[PET-OMat-S (machine-learned potential)] trigonal BeCdHgS3 [P3m1, #156]: single-crystal elastic constant C44 = 20.89 GPa, isotropic Poisson ratio (VRH) = 0.360, vL (polycrystal) = 3.970 km/s, shear sound speed (polycrystalline) = 1.859 km/s, θD from the mean sound velocity = 221.5 K
[r2SCAN] orthorhombic CoPdB2 [Amm2, #38]: D(E) averaged from about 0.2 eV below to about 0.2 eV above EF = 0.490 states/eV per atom, mean Fermi velocity ⟨vF⟩ = 3.649 10⁵ m/s
[WC] Ag5PdSn2 [I4/mmm] (remark: doubtful: it includes the strain energy of another functional's geometry): energy of mixing ΔE_mix (reference states: Pd3Sn and Ag3Sn, both in space group Pm-3m) = 6.204 meV atom⁻¹
[RPA@r2SCAN] CsCl-type PdCu: ΔHf = -0.17 eV per atom; vs lab value: formation enthalpy = -25.3 kJ/mol
[PBEsol] MgTlF3 [Pm-3m], at 8 GPa: mean atomic volume = 12.4 Å³/atom
[MVS] orthorhombic ordered Hf0.5Zr0.25Ti0.25O2 [Cmm2, #35]: calculated direct gap Eg,dir = 3.077 eV
[r2SCAN] In2BNP2 [Cm], -0.75% uniaxial strain along [001] (remark: without LO-TO splitting): ω_max(Γ) = 927 cm⁻¹
[HISS+SOC] Ti3RuAl2N2 [P3m1]: calculated band gap = 0.00 eV
[HSE06] cubic Sc3GaO [Pm-3m, #221], same cell size and shape as Sc3FeO: calculated band gap = 0.00 eV
[HSE06] rhombohedral Pb4CdSTe4 [R-3m, #166], (0001) biaxial strain, ε = +1.6%: calculated band gap = 1.04 eV
[HSE06] orthorhombic ordered Mo1.5W0.5N [Pmm2, #25], under uniaxial strain of +2% in the [001] direction: D(E) averaged from about 0.2 eV below to about 0.2 eV above EF = 0.286 states/eV per atom, total energy per atom referenced to zero strain = 6.988 meV atom⁻¹, uniaxial stress σ (positive in tension) = 9.312 GPa
[HSE06+D3(BJ)] Hf2Sn2Se3S5 [Cm]: calculated band gap = 1.52 eV
[PBEsol] rhombohedral ordered In0.6Ga0.2Al0.2As [R3m, #160]: ΔHf = -0.24 eV per atom
[r2SCAN] trigonal Hg2Zn4S3Se3 [P3m1, #156]: calculated direct gap Eg,dir = 0.923 eV
[PBEsol] tetragonal CoGa2 [P4/mmm, #123]: free-carrier plasma energy in the c direction = 4.666 eV, ρ × λ (directional average) = 9.096 10⁻¹⁶ Ω m², (ρλ)_ab = 7.451 10⁻¹⁶ Ω m², (ρλ)_c = 16.29 10⁻¹⁶ Ω m², isotropic Poisson ratio (VRH) = 0.272, vL (polycrystal) = 5.535 km/s
[PET-MAD-S 1.6 (machine-learned potential)] rhombohedral ordered Ge0.8Sn0.2S0.2Se0.8 [R3m, #160] (remark: doubtful: it relaxed to a cell whose proportions differ from the given one's by over 8%): ΔHf = -0.22 eV per atom
[PBEsol+DMFT] orthorhombic LaCo2PtAl2 [Cccm, #66]: calculated band gap = 0.00 eV
[HSE06] orthorhombic ordered Ge0.5Si2.5C [Pmm2, #25], under uniaxial strain of +3.6% in the [100] direction: mean atomic volume = 15.1 Å³/atom
[TPSS] tetragonal MoPt2Au [P4/mmm, #123], same cell size and shape as MoPt2Cu: D(E) averaged from about 0.2 eV below to about 0.2 eV above EF = 0.519 states/eV per atom, mean Fermi velocity ⟨vF⟩ = 5.377 10⁵ m/s
[PBEsol+DMFT] cubic Ti3W5 [Im-3m, #229]: largest local d moment surviving at long times in the paramagnet = 0.129 μB, largest instantaneous d-electron local moment = 1.596 μB, ratio of the quasiparticle effective mass to the band mass = 1.065
[PBEsol] hexagonal LiVTe2 [P63/mmc, #194], (0001) biaxial strain, ε = +1%: total energy per atom referenced to zero strain = 1.450 meV atom⁻¹, mean in-plane stress σ∥ (positive = tensile) = 1.149 GPa
[PBEsol+D3(BJ)] SrAgAl6 [P4/mmm] (remark: doubtful: it includes the strain energy of another functional's geometry): ΔHf = -0.13 eV per atom
[r2SCAN+D3(BJ)] monoclinic BaCuAuF6 [C2, #5]: calculated band gap = 0.88 eV
[PBEsol] Li2Sr2PAs [P-6m2]: ΔHf = -1.02 eV per atom
[PBEsol+SOC] cubic AgCu [Pm-3m, #221], same cell size and shape as PdCu: calculated band gap = 0.00 eV
[rVV10] ZrMoTiTe6 [R3]: isotropic Poisson ratio (VRH) = 0.259
[r2SCAN+SOC] rhombohedral Rb2BaSnI6 [R3, #146]: CBM effective mass = 0.77 mₑ
[r2SCAN] tetragonal BeCdGe2Bi4 [I-4, #82], same cell size and shape as BeCdSn2Bi4 (remark: without LO-TO splitting): ω_max(Γ) = 340 cm⁻¹
[PBEsol] rhombohedral La2CoNiSe6 [R-3, #148]: single-crystal elastic constant C33 = 107.6 GPa, single-crystal elastic constant C44 = 16.81 GPa, isotropic Poisson ratio (VRH) = 0.403, vL (polycrystal) = 4.075 km/s, shear sound speed (polycrystalline) = 1.641 km/s, θD from the mean sound velocity = 202.2 K
[PBEsol] Ni7Ge [Fm-3m], +1.2% biaxial strain in the (001) plane (remark: without LO-TO splitting): ω_max(Γ) = 310 cm⁻¹
[HSE06] tetragonal AgCuMgSnTe4 [I-4, #82], under uniaxial strain of +2% in the [001] direction: calculated band gap = 0.86 eV
[r2SCAN+SOC] rhombohedral Ba2La4SO7 [R3m, #160], +4.5% equibiaxial strain in (0001), other strain components zero: total energy per atom referenced to zero strain = 46.55 meV atom⁻¹, mean in-plane stress σ∥ (positive = tensile) = 6.877 GPa